| formula | symmetry | case | method | remark | calculated bandgap [eV] | lab value |
|---|---|---|---|---|---|---|
| (100)-oriented tetragonal Sc4Ru3Co surface | I4/mmm, No. 139 | 6.7 Å thick | DFT (PBEsol) | - | 0.00 | - |
| WPt4Cu3 | I4/mmm | (100) surface, 3.9 Å film | HSE06 hybrid DFT | - | 0.00 | - |
| IrRh4Al5 | P4/mmm | (110) surface, 8.4 Å film | HSE03 | - | 0.00 | - |
| TiTe | Pnma | (100) surface, 10.1 Å film | HISS+SOC | doubtful | 0.45 | - |
| Ga2Sn2Bi | I4/mmm | - | TM | - | 0.00 | - |
| (11-20)-oriented trigonal Eu2O2S surface | P-3m1, No. 164 | 3.8 Å thick | r2SCAN meta-GGA | - | 0.00 | - |
| triclinic Ba2CoNiGa4 | P-1, No. 2 | - | HISS | - | 0.00 | - |
| monoclinic Mo3S3SeTe2 | Cm, No. 8 | two-dimensional (2D) nanosheet, number of layers: 1 | HSE06+D3 | - | 1.95 | - |
| monoclinic SrSnS2 | P2_1/m, No. 11 | - | HISS | - | 0.85 | - |
| trigonal BaSrTiMnSe6 | P3m1, No. 156 | - | optB88-vdW | - | 0.00 | - |
| tetragonal BaGa4 | I4/mmm, No. 139 | - | DFT (PBEsol) | - | 0.00 | - |
| (100)-oriented orthorhombic Pb4CdS5 surface | Immm, No. 71 | 8.2 Å thick | DFT-LDA | - | 1.26 | - |
| tetragonal manganese aluminum (MnAl) | P4/mmm, No. 123 | (101)-oriented surface, 8.5 Å thick | HISS | - | 0.00 | - |
| Au4In4Te7Se | Cm | - | HSE06 hybrid DFT | - | 1.78 | - |
| (010)-oriented monoclinic MgCd2ZnO4 surface | C2/m, No. 12 | 4.7 Å thick | HSE06 hybrid DFT | - | 0.59 | - |
| orthorhombic sodium aurate (NaAuO2) | Cmcm, No. 63 | (100)-oriented surface, 7.2 Å thick | HISS | - | 3.55 | - |
| tetragonal IrSn4 | P4/nbm, No. 125 | - | HSE06 hybrid DFT | - | 0.00 | IrSn4 (I41/acd): band gap 0 eV (a metal, no gap) |
| orthorhombic LaFe2PN | Cmcm, No. 63 | - | r²SCAN+rVV10 | - | 0.00 | - |
| (110)-oriented tetragonal Zr3Au surface | P4/mmm, No. 123 | 11.3 Å thick | MS-B86bl | - | 0.00 | bulk Zr3Au (Pm-3n): band gap 0 eV (a metal, no gap) |
| (100)-oriented orthorhombic IrPdGe2 surface | Pmn2_1, No. 31 | 5.4 Å thick | HSE06 hybrid DFT | - | 0.00 | - |
| (100)-oriented orthorhombic La2Cu2O5 surface | Pbam, No. 55 | 10.8 Å thick | HSE06 hybrid DFT | - | 0.00 | - |
| monoclinic SrPb2C3O9 | C2, No. 5 | - | r2SCAN meta-GGA | - | 4.31 | - |
| SrCoRuGe2 | I-4m2 | (100) surface, 8.2 Å film | DFT (PBEsol) | doubtful: the gap is so narrow that the bands may be crossed or inverted | 0.03 | - |
| rhombohedral CoI3 | R-3, No. 148 | two-dimensional (2D) nanosheet, number of layers: 1 | TM | - | 1.04 | - |
| hexagonal Mg3Y3IrPt2 | P-62m, No. 189 | - | HISS | - | 0.00 | - |
| Ta2Mo | C2/m | (100) surface, 16.0 Å film | HSE06 hybrid DFT | - | 0.00 | - |
| orthorhombic antimony (Sb) | Imma, No. 74 | - | HSE06+D3(BJ) | - | 0.00 | Sb (amorphous): band gap 0.1 eV |
| (001)-oriented tetragonal HfTaSi surface | I4/mmm, No. 139 | 7.2 Å thick | DFT (PBEsol) | - | 0.00 | - |
| (110)-oriented tetragonal RuRh4Al5 surface | P4/mmm, No. 123 | 8.4 Å thick | r²SCAN+SOC | - | 0.00 | - |
| Y6LaSbO12 | R-3 | - | HSE06 hybrid DFT | - | 3.44 | - |
| In2Al2AsSb3 | P1 | (010) surface, 4.4 Å film | r2SCAN meta-GGA | - | 1.65 | - |
| (110)-oriented tetragonal Sc4PdGa3 surface | P4/mmm, No. 123 | 7.0 Å thick | r2SCAN meta-GGA | - | 0.00 | - |